Calculated properties

Compound  Space group  System  measured  Functional  Result
LuCd4O(BO3)3  Cm  -  volume = 11.77 Å³/atom (293 K, diffraction)  DFT-PBE  volume 12.2 A^3/atom
CdCl2-type nickel(II) chloride  -  -  ordered moment = 2.11 μB (for Ni)  HSEsol  m_spin(Ni) 1.65 Bohr magnetons
rock-salt zirconium mononitride  -  -  bulk modulus = 216 GPa (single crystal, from measured single-crystal elastic constants)  B3LYP  compression modulus 256 GPa
Cu2ZnGeSe4 (CZGSe)  I-4  -  -  DFT (r2SCAN)  formation enthalpy -0.44 eV per atom
eulytine (bismuth orthosilicate)  -  -  -  optB88-vdW  elastic stiffness c33 146 GPa; elastic stiffness c44 49.6 GPa; elastic stiffness c66 49.6 GPa
brunogeierite (iron orthogermanate)  -  -  volume = 10.63 Å³/atom (diffraction)  RPBE  volume 11.1 A^3/atom
kyawthuite (bismuth antimonate)  -  -  -  HSE06+D3  computed minimum direct band gap 4.77 eV
Ag (elemental silver)  -  -  a = 4.09 Å (fcc, in calcined multiphase oxide composite powder, XRD Rietveld refinement)  r2SCAN+rVV10  lattice parameter along the a axis 4.077 angstrom
HgCl  I4/mmm  on the r2SCAN+rVV10 structure  -  G0W0@r2SCAN  computed minimum direct band gap 4.58 eV
rhombohedral titanium(III) fluoride  -  -  -  HSEsol  m_spin(Ti) 0.70 Bohr magnetons
TiFe  Pm-3m  -  a = 2.976 Å  r2SCAN+D3  lattice parameter along the a axis 2.923 angstrom
β-thorium disilicide  -  -  formation enthalpy = -0.6015 eV/atom (hexagonal, 298 K)  BEEF-vdW, with its ensemble's spread  formation enthalpy -0.61 eV per atom
Ba3Er2P4S16  Pbcn  -  a = 19.078, b = 10.241, c = 12.568 Å (293 K, diffraction, on the paper's own axes)  MS2  lattice parameter along the a axis 19.228 angstrom; cell parameter along the b axis 10.327 angstrom; c-axis lattice parameter 12.652 angstrom
rock-salt ytterbium monoselenide  -  -  bulk modulus = 61 GPa (powder, high-pressure X-ray diffraction)  revPBE  compression modulus 45 GPa
1T-titanium(IV) sulfide  -  -  volume = 18.96 Å³/atom (diffraction)  HSEsol  volume 19.2 A^3/atom
cadmium thiogallate (CdGa2S4)  -  based on the r2SCAN crystal structure  band gap = 3.44 eV (single crystal, photoelectric measurements)  G0W0@PBE  computed energy gap 3.43 eV